{"formula": "AlCuPt2", "sg": "I4/mmm, No. 139", "xc": "MACE-MPA-0 (machine-learned potential)", "softest optical mode frequency at q = 0 (negative if unstable) [cm⁻¹]": 89.91}
{"formula": "CdC4N2H4Cl2", "sg": "C2/m, No. 12", "case": "Te_Cl center, 1-in-4 replacement", "xc": "GW (G0W0@r2SCAN)", "remark": "doubtful", "computed widest band gap in the vicinity of the Fermi level [eV]": 2.223}
{"formula": "ordered Mg0.5Zn0.5Te", "sg": "Pmn21, No. 31", "xc": "AM05", "computed Eg [eV]": 1.92}
{"formula": "TaTiGe", "sg": "I4/mmm, No. 139", "xc": "PET-OMat-S (machine-learned potential)", "shear modulus (VRH average) [GPa]": 33.87, "Young's modulus (Voigt–Reuss–Hill average) [GPa]": 94.14, "C11 [GPa]": 168.3, "C12 [GPa]": 163.8, "C13 [GPa]": 82.12, "C33 [GPa]": 292.2}
{"formula": "K2HfHF5", "sg": "Amm2", "xc": "GW (G0W0@HSE06)", "computed Eg [eV]": 8.87}
{"formula": "alpha-cristobalite GeO2", "case": "In_Ge center, 1-in-8 replacement", "xc": "PET-OMat-S+D3(BJ) (machine-learned potential)", "substitution energy E_sub [eV]": 3.22}
{"formula": "Au6HfMg5(1 0 0) slab", "sg": "C2/m, No. 12", "case": "7.0 Å thick layer", "xc": "DFT-LDA", "work function [eV]": 4.30}
{"formula": "Zn2Cd2S3Te", "sg": "P3m1, No. 156", "case": "Se_Te center (next to 1 Cd and 3 Zn), 1-in-6 replacement", "xc": "hybrid DFT (HSE06)", "remark": "doubtful", "computed widest band gap in the vicinity of the Fermi level [eV]": 0.367}
{"formula": "V2Mo2S5Se3", "sg": "Pm, No. 6", "case": "Sb_V center (next to 1 S and 5 Se), 1-in-4 replacement", "xc": "HSE06+D3(BJ)", "remark": "doubtful", "net spin magnetisation per cell [μB]": 3.954}
{"formula": "TaLuN2O", "sg": "Fmmm, No. 69", "xc": "MACE-MPA-0 (machine-learned potential)", "maximum zone-centre vibrational frequency of the computational cell [cm⁻¹]": 947.0}
{"formula": "Co2Pt2Ni5", "sg": "C2/m", "xc": "PBEsol+SOC", "electronic DOS in a window of about ±0.4 eV centered on the Fermi energy [states/eV per atom]": 1.357, "largest on-site spin moment [μB]": 1.799, "magnitude of the largest atomic orbital magnetic moment [μB]": 0.082}
{"formula": "Ta2MoZn", "sg": "P4/mmm", "case": "neutral Zn vacancy, 32-atom cell, from the pure elements", "xc": "hybrid DFT (HSE06)", "remark": "doubtful: it includes the strain energy of another functional's geometry", "E_form [eV]": 2.62}
{"formula": "Bi4Ir4Te3S", "sg": "R3, No. 146", "xc": "MS2", "remark": "doubtful: it includes the strain energy of another functional's geometry", "formation energy per atom [eV/atom]": -0.21}
{"formula": "Ra2TeF2", "sg": "I4/mmm", "xc": "DFT (r2SCAN)", "unit cell dimension a [Å]": 4.505, "unit-cell edge length c [Å]": 14.42}
{"formula": "Sr3BiO6", "sg": "R-3", "case": "Fe substituting for Bi, 1 in 4", "xc": "hybrid DFT (HSE06)", "electronic DOS in a window of about ±0.4 eV centered on the Fermi energy [states/eV per atom]": 0.149, "electron spin polarization in an energy window around EF [%]": -94.78, "net spin magnetisation per cell [μB]": 7, "largest on-site spin moment [μB]": 2.551}
{"formula": "La3GeS2", "sg": "Immm, No. 71", "xc": "DFT (r2SCAN)", "computed Eg [eV]": 0.00}
{"formula": "Sc2SbS", "sg": "R-3m, No. 166", "xc": "DFT (PBEsol)", "B0 [GPa]": 87}
{"formula": "Hg2Au3AgO8", "sg": "P-1, No. 2", "xc": "MACE-MPA-0 (machine-learned potential)", "B0 [GPa]": 83}
{"formula": "delafossite CuScO2(11-20) slab", "sg": "R-3m, No. 166", "case": "6.4 Å thick layer", "xc": "DFT (PBEsol)", "computed Eg [eV]": 2.30, "experiment": "bulk CuScO2 (3-layer polytype, R-3m): optical gap = 3.88 eV (powder, UV-vis absorption spectra)"}
{"formula": "CuLi3Cl4", "sg": "R3m, No. 160", "case": "Va_Cu[0] center, supercell size: 32 atoms, reference: pure elements", "xc": "MS-B86bl", "remark": "doubtful: it includes the strain energy of another functional's geometry", "E_form [eV]": -0.62}
{"formula": "TlSe-type InGaTe2", "sg": "I4/mcm", "case": "Se substituting for Ga, 1 in 8", "xc": "DFT (r2SCAN)", "substitution energy E_sub [eV]": 2.49}
{"formula": "Cs3MoO3F3", "sg": "R3", "case": "S substituting for O, 1 in 9", "xc": "hybrid DFT (HSE06)", "unit cell dimension a [Å]": 6.780, "unit-cell edge length c [Å]": 16.95, "average distance from the impurity site to its closest neighbour [Å]": 2.256, "relative variation of the volume per atom [%]": 3.839}
{"formula": "Cr2Sr3O8", "sg": "R-3m, No. 166", "xc": "PBEsol+DMFT", "largest screened d-shell local moment in the paramagnetic phase [μB]": 0.936, "instantaneous d-shell moment (maximum over sites) [μB]": 1.791}
{"formula": "ZnCu2GeTe4", "sg": "I-4, No. 82", "case": "S_Te center, 1-in-16 replacement", "xc": "HSE12s", "computed highest occupied to lowest unoccupied eigenvalue gap [eV]": 0.653}
{"formula": "Cr7Mo6", "sg": "R-3m, No. 166", "case": "Ta_Mo center (8-fold site), 1-in-24 replacement", "xc": "hybrid DFT (HSE06)", "electronic DOS in a window of about ±0.4 eV centered on the Fermi energy [states/eV per atom]": 0.707}
{"formula": "GaIn6Te4Se3", "sg": "Cm, No. 8", "case": "Va_In[0] center (site 5 of 6), supercell size: 42 atoms, reference: pure elements", "xc": "optB88-vdW", "remark": "doubtful: it includes the strain energy of another functional's geometry", "E_form [eV]": 0.61}
{"formula": "BeCsCl3", "sg": "C2/m, No. 12", "xc": "hybrid DFT (HSE06)", "V/N [Å³ per atom]": 30.2}
{"formula": "GaInTe3(0 0 1) slab", "sg": "P21/c, No. 14", "case": "22.1 Å thick layer", "xc": "DFT (r2SCAN)", "electron affinity χ [eV]": 4.31}
{"formula": "Zn2Cd3BeTe6", "sg": "P1, No. 1", "xc": "M08-HX", "computed widest band gap in the vicinity of the Fermi level [eV]": 4.439, "computed highest occupied to lowest unoccupied eigenvalue gap [eV]": 4.439}
{"formula": "Mo4WNb(1 0 0) slab", "sg": "Cmm2, No. 35", "case": "7.9 Å thick layer", "xc": "r2SCAN+SOC", "electronic DOS in a window of about ±0.2 eV centered on the Fermi energy [states/eV per atom]": 0.814}
{"formula": "ZnCu4La5(1 0 1) slab", "sg": "P4/mmm, No. 123", "case": "14.1 Å thick layer", "xc": "hybrid DFT (HSE06)", "remark": "doubtful: it includes the strain energy of another functional's geometry", "surface energy per unit area [J/m²]": 1.07}
{"formula": "GaIn7PAs7", "sg": "P1, No. 1", "xc": "DFT (r2SCAN)", "unit cell dimension a [Å]": 4.254, "unit-cell edge length b [Å]": 7.369, "unit-cell edge length c [Å]": 14.62}